Calculated properties

We ran r2SCAN+U on TlNpVO6 (C2) and found that its avg. Bader charge (Tl) is 0.88 e, its avg. Bader charge (Np) is 2.87 e, its avg. Bader charge (V) is 2.26 e and its avg. Bader charge (O) is -1.00 e.
We ran r2SCAN+U on CuSO4·H2O (P-1) and found that its average volume per atom is 9.8 Å3/atom. As measured, it has a volume of 9.69 Å³/atom (100 K, diffraction).